We ran r²SCAN on BaPtGe (P213) (-3% biaxial strain in the (001) plane, other dimensions held) and found that its density of states within about 0.4 eV of the Fermi level is 0.266 states/eV per atom, its energy relative to the unstrained cell is 26.64 meV/atom and its mean in-plane stress, positive in tension is -5.644 GPa.
When Cu2HfZr2S8 (C2/m) is calculated with OFR2, the density of states within about 0.4 eV of the Fermi level is 0.395 states/eV per atom.
When C4H12CdI2N4S4 (Fdd2) is calculated with rVV10 (remark: doubtful), the hole mass (harmonic mean over directions) is 3.104 m_e.
When Pt6GeSi2 (Cmmm) is calculated with PET-OMAD-S (machine-learned potential), the bulk modulus is 209 GPa.
We ran vdW-DF-cx+U on BiNi2GaO6 (R3) and found that its density of states within about 0.2 eV of the Fermi level is 0.394 states/eV per atom and its spin polarisation near the Fermi level is -26.77 %.
We ran PBEsol+DMFT on Co4AuGa5 (P4/mmm) and found that its calculated band gap is 0.0 eV.
When Zr3TaAl2C2 (P-3m1) is calculated with vdW-DF2, the energy of formation is -0.6 eV per atom.
We ran SevenNet-0 (machine-learned potential) on Ba2Y2O5 (P4/mmm) and found that its energy of formation is -3.1 eV per atom.
When barium magnesium tantalum oxide (Ba3MgTa2O9) (P-3m1) (at 6 GPa) is calculated with HISS, the mean electron mass is 0.64 electron masses.
We ran SevenNet-0 (machine-learned potential) on Mn3PdNi4 (I4/mmm) (remark: doubtful: it relaxed to a cell whose proportions differ from the given one's by over 8%) and found that its elastic constant C44 is 61.42 GPa, its Poisson's ratio (Hill average) is 0.351, its longitudinal speed of sound in a polycrystal is 5.057 km/s, its transverse speed of sound in a polycrystal is 2.424 km/s and its elastic Debye temperature is 348.6 K.
We ran HSE on Ba2VO4 (I4/mmm) and found that its shear modulus (Hill average) is 53.08 GPa, its Young's modulus (Hill average) is 135.1 GPa, its elastic constant C11 is 193.3 GPa, its elastic constant C12 is 60.19 GPa, its elastic constant C13 is 58.89 GPa and its elastic constant C33 is 152.6 GPa.
We ran GGA-PBEsol on UBi2O6 (P-3m1) and found that its lowest optical phonon at the zone centre (negative if imaginary) is 65.61 cm⁻¹, its mean electronic relative permittivity is 7.835, its long-wavelength refractive index (mean over directions) is 2.799 and its birefringence (extraordinary less ordinary index) is -0.024.
We ran HSE on MnPt2Co3 (C2/m) (+1.5% uniaxial strain along [010], other dimensions held) (remark: doubtful: the cell isn't fully relaxed) and found that its net moment is 1.9 μB per atom.
When CsAuBr2 (P4/nmm) is calculated with PBEsol+D3(BJ), the volume is 31 Å³ per atom.
When unstrained MnCo2Si (L2_1 full Heusler, Fm-3m) is measured, the saturation moment per atom is 1.268 μB (4 K, neutron diffraction). When full-Heusler MnCo2Si (+2.4% biaxial strain in the (001) plane) is calculated with HSE, the net moment is 1.3 μB per atom.
We ran OFR2 on Sr4MgTe5 (I4/mmm) and found that its hole mass (harmonic mean over directions) is 0.440 m_e.
When TiSiC2 (P63mc) is calculated with GW (G0W0 from PBE), the calculated band gap is 1.6 eV.
When GeSi13 (Cm) (at 1.5 GPa) is calculated with LDA (remark: doubtful), the mean electron mass is 0.25 electron masses.
When CoAuCu4Sn6 (P-3m1) (at 20 GPa) is calculated with LDA, the density of states within about 0.4 eV of the Fermi level is 0.356 states/eV per atom.
We ran HSE12s on SnGeSSe3 (P3m1) (+1.6% biaxial strain in the (0001) plane) and found that its calculated smallest direct gap is 1.122 eV.
We ran r²SCAN on rhombohedral Lu6MoO12 (R-3) and found that its bulk modulus is 164 GPa.
We ran MS2 on VAu (P21/m) (remark: doubtful: it includes the strain energy of another functional's geometry) and found that its energy of formation is 0.0 eV per atom.
Experimentally, BF2 (P21/c) at ambient pressure has a volume of 14.07 Å³/atom (diffraction). When BF2 (P21/c) (at 2 GPa) is calculated with r2SCAN+D3(BJ), the volume is 11 Å³ per atom.
When marcasite-type rhodium dinitride (+0.8% uniaxial strain along [010]) is calculated with r2SCAN-L, the density of states within about 0.2 eV of the Fermi level is 0.548 states/eV per atom.